Simulation summary

compound	space group	case	theory	volume [Å³/atom]	experiment
Ga3In8	C2/m	-	r²SCAN	24.1	-
NaAu3HfTe4	P-43m	+3.6% biaxial strain in the (001) plane	r²SCAN	31.9	-
PbHg2SiP4	I-4	-	HSE	23.8	-
SnFeLaN	P4/nmm	↑↓↑↓ spin stacking of (001) planes	r²SCAN	18.6	-
Ga7P4Sb3	R3m	-	r²SCAN	23.8	-
MgSn	Pm-3m	-	r²SCAN	23.7	-
Cd6HfO8	Fm-3m	at 2 GPa	r²SCAN	13.7	-
SnGe3Si6	Imm2	-	GFN1-xTB (tight binding)	23.5	-
Si2CGe	Cm	(001) in-plane biaxial strain of +0.75%	GGA-PBEsol	15.1	-
Ga2PtNiN	P4/mmm	at 10 GPa	GGA-PBEsol	11.9	-
YKCs2Br6	P4/mmm	67% unlike-species pairs, P4/mmm ordering	r²SCAN	40.7	-
Pd6CoFe	P4/mmm	at 5 GPa	GGA-PBEsol	13.5	-
GaNiRu2Y4	R-3m	-	SevenNet-0 (machine-learned potential)	20.4	-
InYb	Pm-3m	-	rVV10	27.4	volume = 27.60 Å³/atom (diffraction)
TiO2	P6_3/mmc	at 6 GPa	LAK	23.4	TiO2 (P42/mnm) at ambient pressure: volume = 10.41 Å³/atom (diffraction)
Co2Fe2Mn3	Fmmm	uniaxial strain ε = +1.6% along [001]	r²SCAN	12.9	-
Sn2Cd2STe3	Pmmm	-	GGA-PBEsol	26.9	-
Ni4CuCo3	Cm	-	GGA-PBEsol	10.5	-
CdPtPd2	P4/mmm	-	r²SCAN	15.9	-
SiAs2O7	P6_3/m	-	r²SCAN	12.9	-
W2ZrTaC4	P2/m	-	r²SCAN	11.1	-
Co2Ru3Cr	Amm2	-	r²SCAN	12.1	-
Zn4Cu2Sc8MgLi	P2/m	-	r²SCAN	18.9	-
LiP3O8	C2/m	-	TPSS	12.1	-